First-principles data

crystal	symmetry	system	functional	remark	result	lab value
tetragonal titanium orthosilicate	I-4, tetragonal	-1.5% equibiaxial strain in (001)	DFT-PBEsol	doubtful: the cell's symmetry or starting geometry may have kept it from a lower structure	lattice constant c 8.067 Å; density 1.908 g/cm³; mean distance to the nearest neighbour 1.648 Å; shortest distance from O to its first shell of neighbours 1.619 Å; longest distance from O to its first shell of neighbours 1.790 Å; strain normal to the (001) plane 2.252 %	-
tetragonal Rb2GeF4Br2	I4/mmm, tetragonal	+0.75% equibiaxial strain in (100)	DFT-r2SCAN	-	lattice constant c 9.013 Å; density 3.501 g/cm³; mean distance to the nearest neighbour 2.187 Å; shortest distance from Rb to its first shell of neighbours 2.848 Å; longest distance from Rb to its first shell of neighbours 2.856 Å; strain normal to the (100) plane -0.411 %	-
tetragonal K3InI4	I4/mmm, tetragonal	[100] axis strained uniaxially by +2%	DFT-r2SCAN	-	lattice constant c 14.13 Å; density 3.428 g/cm³; mean distance to the nearest neighbour 3.520 Å; shortest distance from In to its first shell of neighbours 3.517 Å; longest distance from In to its first shell of neighbours 3.600 Å; mean transverse strain -0.201 %	-
hexagonal RuPd5	P-62m, hexagonal	-	DFT-r2SCAN	-	lattice constant c 4.514 Å	-
CaHfO3	R3c	-	DFT-HSE06	doubtful: two programs disagree under PBEsol	lattice constant c 14.26 Å	-
CsTlCu2Br3Cl	P1	+2.4% biaxial strain in the (001) plane	DFT-r2SCAN	doubtful: two programs disagree under PBEsol	lattice constant c 7.093 Å	-
tetragonal La2NiP2	I4/mmm, tetragonal	+1.5% equibiaxial strain in (100)	DFT-r2SCAN	-	lattice constant c 14.16 Å; density 5.208 g/cm³; mean distance to the nearest neighbour 2.444 Å; shortest distance from La to its first shell of neighbours 2.896 Å; longest distance from La to its first shell of neighbours 2.997 Å; strain normal to the (100) plane -0.803 %	-
rhombohedral NiZrF6	R-3, rhombohedral	-	DFT-PBEsol	doubtful	lattice constant c 13.80 Å	-
β-cristobalite silica	I-42d, tetragonal	+4.5% equibiaxial strain in (100)	DFT-r2SCAN	-	lattice constant c 7.654 Å; density 1.986 g/cm³; mean distance to the nearest neighbour 1.614 Å; shortest distance from Si to its first shell of neighbours 1.612 Å; longest distance from Si to its first shell of neighbours 1.619 Å	unstrained SiO2 (α-tridymite): density = 2.26 g/cm³; unstrained SiO2 (β-cristobalite, I-42d): a = 5.07, c = 7.17 Å
alpha-Al4SiC4	-	[11-20] axis strained uniaxially by +1.5%	DFT-r2SCAN	-	lattice constant c 21.66 Å; density 3.005 g/cm³; mean distance to the nearest neighbour 1.937 Å; shortest distance from Al to its first shell of neighbours 1.909 Å; mean transverse strain -0.295 %	unstrained Al4SiC4 (hexagonal, P63mc): density = 3.03 g/cm³; unstrained Al4SiC4 (hexagonal wurtzite-type Al4SiC4, P63mc): a = 3.281, c = 21.704 Å (single crystal, XRD and TEM)